Calculated properties

Within DFT (PBEsol), L12 CoNi3 (space group Pm-3m) is found to have a density of electronic states g(E) within roughly 0.4 eV on either side of the Fermi level of 1.388 states/eV per atom, a spin polarisation of the electronic states near the Fermi level of -72.68 % and a largest atomic spin magnetic moment of 1.676 μ_B. Experiment gives CoNi3 (alloy, Fm-3m) an ordered moment of 1.9 μB (for Co, neutron diffuse scattering).

Within DFT (PBE), rutile RuO2 is found to have a density of electronic states g(E) within roughly 0.4 eV on either side of the Fermi level of 0.647 states/eV per atom.

Within PBE+D3(BJ), the point defect Sb_Te in monoclinic Pt2S2SeTe (space group No. 6) (1 in 8) (remark: doubtful: the average over energy may be far from the value at the Fermi level itself, and can even change the other way) is found to have a density of electronic states g(E) within roughly 0.4 eV on either side of the Fermi level of 0.241 states/eV per atom.

Co3ZnSi5 (space group P3m1) was studied in DFT (PBE), where its density of electronic states g(E) within roughly 0.4 eV on either side of the Fermi level equals 0.490 states/eV per atom.